First-principles data

Compound & Space group & Case & Method & Volume [Å³/atom] & experiment \\
\hline
trigonal MgZn₂O₃ & P3m1, trigonal & -1% biaxial strain in the (0001) plane & DFT-PBEsol & 12 & - \\
cubic BaZrO3 & Pm-3m & at 6 GPa & DFT-PBEsol & 14 & BaZrO3 (Pm-3m) at ambient pressure: volume = 14.73 Å³/atom (diffraction) \\